Simulation summary

Formula	Space group	System	Method	Poisson's ratio (Hill average)	Longitudinal speed of sound in a polycrystal [km/s]	Transverse speed of sound in a polycrystal [km/s]	Elastic Debye temperature [K]	experimental value
rock salt CsF	Fm-3m	-	GGA-PBE	0.302	2.757	1.467	159.8	Poisson's ratio 0.318 (Voigt-Reuss-Hill average of Haussühl's measured elastic constants), Debye temperature 245 K
HAlO2	Pmn2_1	biaxially strained by +1.5% in the (001) plane	GGA-PBEsol	0.161	10.01	6.362	1082	unstrained HAlO2 (Pmn21): longitudinal speed of sound 10.04 km/s (single crystal, 295 K, Brillouin scattering), transverse speed of sound 6.41 km/s (single crystal, 295 K, Brillouin scattering)
HgTe	F-43m	-	GGA-PBEsol	0.349	2.780	1.337	137.4	Poisson's ratio 0.344 (isotropic average of measured elastic constants), longitudinal speed of sound 2.76 km/s (298 K), Debye temperature 141.5 K
c-BAs	-	-	GGA-PBE	0.140	7.662	4.957	672.0	Poisson's ratio 0.22 (cubic), Debye temperature 668 K (single crystal, calorimetric, low-temperature heat capacity)
rock salt PbSe	Fm-3m	at p = 4 GPa	GGA-PBE	0.288	3.528	1.924	210.7	PbSe (Fm-3m) at ambient pressure: Poisson's ratio 0.291 (isotropic average of measured elastic constants), Debye temperature 138 K (200 K, calorimetric); PbSe (NaCl type, Fm-3m) at ambient pressure: longitudinal speed of sound 3220 m/s, transverse speed of sound 1760 m/s
padmaite (BiPdSe)	-	-	GGA-PBEsol	0.353	3.720	1.773	211.5	Debye temperature 186 K (calorimetric, low-temperature heat capacity)
NiCs2F6	Fm-3m	-	GGA-PBEsol	0.323	2.587	1.324	164.9	-
rock salt LiCl	-	-	GGA-PBEsol	0.224	5.548	3.307	430.6	Poisson's ratio 0.217 (rock salt, 300 K, Hill average of measured single-crystal constants, ultrasonic pulse), longitudinal speed of sound 5.26 km/s (298 K), transverse speed of sound 3.108 km/s (rock salt, 300 K, Hill average of single-crystal constants, ultrasonic pulse), Debye temperature 420 K (from measurements near half the Debye temperature)